* TiCo2Mn in Fm-3m: PBE density of states N(E) averaged over approximately E_F ± 0.2 eV 0.471 states/eV per atom, average band velocity magnitude at E_F 3.038 10⁵ m/s, spin polarization around the Fermi energy 61.29 %, largest on-site spin moment 3.056 μ_B
* CdSnTe4Ti in R3m: LDA (remark: doubtful: it includes the strain energy of another functional's geometry) ΔE_f -0.28 eV per atom
* Na5AgF6 in P2/m, +1.6% uniaxial strain along [100]: PET-MAD-S 1.6 (machine-learned potential) volume per atom 12.7 Å3/atom
* InBi in F-43m: AM05 volume per atom 38.4 Å3/atom [measured: InBi (P4/nmm): volume = 29.88 Å³/atom (diffraction)]
* NiMn in P4/mmm, +1.5% uniaxial strain along [001]: r2SCAN theoretical band gap 0.00 eV [measured: unstrained NiMn (L1_0, P4/mmm): band gap = 0 eV (a metal, no gap)]
* manganese in I4/mmm, at 6 GPa: LDA density of states N(E) averaged over approximately E_F ± 0.2 eV 1.363 states/eV per atom, average band velocity magnitude at E_F 4.389 10⁵ m/s
* Pd4Se in P-42_1c, +1.5% uniaxial strain along [001], other dimensions held: PBEsol theoretical band gap 0.00 eV [measured: unstrained Pd4Se (P-421c): band gap = 0 eV (a metal, no gap)]
* Al4SSe2Te in P3m1, -0.75% biaxial strain in the (0001) plane: PBE+D3(BJ) minimum optical phonon frequency ω_min at the Γ point (imaginary modes negative) 22.13 1/cm, mean high-frequency relative permittivity 7.208, orientationally averaged refractive index in the long-wavelength limit 2.685
* TiSnNbS6 in Cm: PBE+D3(BJ) volume per atom 19.8 Å3/atom
* MoSeS in P-6m2: LDA direction-averaged hole mass m_h (harmonic mean) 0.830 mₑ
* AsB2N in P-4m2: GFN1-xTB (tight binding) theoretical minimum direct energy gap 2.281 eV
* Br2MnN2V in P-6m2, -0.75% biaxial strain in the (0001) plane: rev-vdW-DF2 ε_zz (z normal to the (0001) plane) 0.339 %
* Zr3HfO8 in Amm2, -2% uniaxial strain along [100]: PBE volume per atom 11.4 Å3/atom
* post-perovskite calcium iridate, +0.5% biaxial strain in the (001) plane: PET-OMat-S (machine-learned potential) volume per atom 11.7 Å3/atom [measured: unstrained CaIrO3 (Cmcm): volume = 11.34 Å³/atom (298 K, diffraction)]
* rhombohedral sodium niobate in R3c: PBEsol volume per atom 12.1 Å3/atom [measured: volume = 11.93 Å³/atom (84 K, diffraction)]
* CrSiTe3, sheet, +3% biaxial strain in its plane: PBE ionization energy 5.32 eV
* zinc oxide: MACE-MPA-0+D3(BJ) (machine-learned potential) ΔE_f -1.57 eV per atom [measured: formation enthalpy = -348.28 kJ/mol (298.15 K)]
* NbW3S8 in P-6m2, -2% uniaxial strain along [0001]: PBE+D3(BJ) density of states N(E) averaged over approximately E_F ± 0.4 eV 0.186 states/eV per atom, strain energy E_s 1.902 meV/atom, σ (uniaxial, tension positive) -1.631 GPa
* As3H2NaO9 in P-1: PBE (remark: doubtful: it includes the strain energy of another functional's geometry) ΔE_f -1.17 eV per atom
* FeMn2Ni in P4/mmm, -0.75% biaxial strain in the (100) plane: MEAM (force field) volume per atom 11.9 Å3/atom
* Ca2F6Sr in I4/mmm, +1% biaxial strain in the (001) plane: PET-MAD-S 1.6 (machine-learned potential) volume per atom 14.6 Å3/atom
* Hg2SeTe in P3m1, on the lattice of Cd2SeTe: revTPSS theoretical band gap 0.00 eV
* Cd4Se3Te in P3m1: r2SCAN bulk modulus K 48 GPa
* Cu2HgS4Si in I-4: PBEsol direction-averaged hole mass m_h (harmonic mean) 0.284 mₑ